Simulation summary

ordered Hf0.5Ti0.5GeO4 [Imm2], V_Ge[0] (site 1 of 2), 24-atom supercell, referenced to the pure elements
functional: DFT (LDA)
remark: doubtful: it includes the strain energy of another functional's geometry
formation energy E_f: 11.56 eV

ordered IrI2.5Br0.5 [Cm]
functional: rev-vdW-DF2
remark: doubtful
hole effective mass mh* harmonically averaged over directions: 1.767 m0

PbSn4Te5 [C2/m]
functional: DFT-r2SCAN
theoretical energy gap between occupied and unoccupied states: 0.189 eV

Sr2Cu4GeAs3 [C222]
functional: DFT-r2SCAN
a: 6.011 Å
length of lattice vector b: 6.012 Å
lattice parameter c: 10.23 Å

Rh7Pt [Fm-3m], Pd_Pt, 1 out of 4
functional: DFT-PBEsol
ΔE_sub: 0.39 eV

NbW6Mo [P4/mmm], V_W[0] (site 2 of 3), 32-atom supercell, referenced to the pure elements
functional: N12
remark: doubtful: it includes the strain energy of another functional's geometry
formation energy E_f: 4.81 eV

Rh6Sn6SbS5 [P1], far pair
functional: DFT-r2SCAN
a: 8.912 Å
length of lattice vector b: 8.909 Å
lattice parameter c: 9.458 Å
shortest Sb–Sb distance: 5.643 Å

MgRh2 [Fd-3m], In_Mg, 1 out of 8
functional: LAK
remark: doubtful: it includes the strain energy of another functional's geometry
ΔE_sub: 0.24 eV

SnBi4S7 [P-3m1], P_S (site 2 of 4), 1 out of 21
functional: DFT-r2SCAN
remark: doubtful: it includes the strain energy of another functional's geometry
ΔE_sub: 1.59 eV

HfTeSe4 [C2/m], free-standing 2D crystal, layer count 3
functional: DFT (LDA)
electron effective mass m*: 0.12 m0

TiZr2Ga2 [P4/mbm]
functional: DFT-PBEsol
net magnetization: 0.23 Bohr magnetons per atom

kotulskite (PdTe) [P63/mmc], Ru_Pd, 1 out of 16
functional: DFT-HSE06
ΔE_sub: 0.62 eV

(100) Sr2InSn surface [P21/m], 6.2 Å thick film
functional: r2SCAN+SOC
average DOS within approximately ±0.2 eV of the Fermi level: 0.508 states/eV per atom

(010) BaPtAuBiSb surface [P21/m], 4.8 Å thick film
functional: DFT-HSE06
vacuum work function: 3.16 eV

Zr3IrRhAuZn3 [P3], Ag_Ir, 1 out of 6
functional: N12
average DOS within approximately ±0.4 eV of the Fermi level: 0.637 states/eV per atom

Sc5Bi4Se [I4/mmm], (110) surface, 11.7 Å film
functional: vdW-DF2
remark: doubtful: it includes the strain energy of another functional's geometry
surface energy σ: 0.32 J m-2

Zr4AuGa [P4/mcc]
functional: DFT-r2SCAN
average DOS within approximately ±0.4 eV of the Fermi level: 1.111 states/eV per atom

Sc3Ni2Ga [P4/mmm]
functional: DFT-PBEsol
remark: without LO-TO splitting
top zone-centre optical mode: 268 cm^-1

PdNi4 [C2/m]
functional: DFT-PBEsol
shortest interatomic distance: 2.422 Å

ordered Cs1.5K0.5AgSb [Pm], Hg_Ag, 1 out of 8
functional: DD-PBE0
remark: doubtful
theoretical largest Eg near the Fermi energy: 0.703 eV
M_tot per cell: 1 μ_B

PtCu2 [I41/amd], (001) surface, 11.1 Å film
functional: DFT-PBEsol
vacuum work function: 5.38 eV

ScFeIrRh [F-43m]
functional: PBEsol+DMFT
largest persistent d-electron local moment in the paramagnet: 2.929 μ_B
highest instantaneous on-site magnetic moment of the d electrons: 3.065 μ_B

Ni3Sn2 [C2/m], As_Sn (6-fold site), 1 out of 12
functional: DFT-HSE06
ΔE_sub: 0.09 eV

ordered In0.25Ga0.75P0.5Sb0.5 [P-4m2], Ge_Ga (next to 4 Sb), 1 out of 12
functional: DFT (LDA)
remark: doubtful: it includes the strain energy of another functional's geometry
ΔE_sub: 0.97 eV

Li4Ca3Si2N6 [C2/m], N_i[0], 30-atom supercell, referenced to the pure elements
functional: DFT-r2SCAN
formation energy E_f: 2.40 eV

(11-20) LuTlPo2 surface [R-3m], 6.6 Å thick film
functional: WC
remark: doubtful: it includes the strain energy of another functional's geometry
surface energy σ: 0.60 J m-2

(110) HfZr2Zn3 surface [P4/mmm], 9.3 Å thick film
functional: DFT-HSE06
theoretical E_gap: 0.00 eV

ordered Ba0.25Sr0.75Po [Pm-3m]
functional: DFT-HSE06
theoretical E_gap: 2.18 eV

Ba4PdSeI2 [P2/m], Se_Pd[0], simulation box of 32 atoms
functional: DFT-HSE06
average DOS within approximately ±0.4 eV of the Fermi level: 0.580 states/eV per atom

Ta2InSe2S2 [Cm]
functional: DFT-HSE06
average DOS within approximately ±0.4 eV of the Fermi level: 0.306 states/eV per atom

(001) Te surface [Pm-3m], 9.5 Å thick film
functional: OFR2
surface energy σ: 0.22 J m-2

NaO [C2/m]
functional: SevenNet-0+D3(BJ) (machine-learned potential)
V/N: 13.7 Å³ per atom
lab value: NaO (P-62m): volume 12.40 Å³/atom (diffraction)